Q: What does DFT (LDA) give for Ge (P6₃/mmc)?
A: The volume per atom is 18 A^3/atom.
In experiments on Ge (Fd-3m), the volume is 22.64 Å³/atom (298 K, diffraction).

Q: What does DFT-HSE06 give for BiBaSeS (R3m)?
A: The density of states within about 0.2 eV of the Fermi energy is 0.384 states/eV per atom and the mean carrier speed at the Fermi energy is 4.624 10⁵ m/s.

Task: estimate the HSE06+D3(BJ) result for C₁₀F₂₂ (P1̄) (remark: doubtful).
Answer: harmonic mean of the directional hole effective masses 6.409 mₑ

Task: estimate the DFT-PBEsol result for Sn₇S₅Se₂ (C2/m) (fixed Cd₇S₅Se₂ cell).
Answer: mean nearest-neighbour distance 2.715 Å and average nearest-neighbor distance at the 6-coordinate Sn site 2.735 Å

Q: What does DFT-r2SCAN give for Zn₃Ni₂Ti₂ (C2/m)?
A: The volume per atom is 14 A^3/atom.

Task: estimate the DFT-HSE06 result for Ta4NbGa3 (I4/mmm) (remark: doubtful: it includes the strain energy of another functional's geometry).
Answer: E_f -0.2 eV per atom

Task: estimate the SOGGA result for PdCoIr₂Si₂ (P3m1).
Answer: magnetization M 0.1 μ_B/atom

Task: estimate the DD-PBE0 result for 4H-ZnS (P63mc) (+1% biaxial strain in the (11-20) plane, other dimensions held).
Answer: theoretical band gap 3.2 eV
In the lab, unstrained ZnS (4H, P63mc) shows a band gap of 3.85 eV.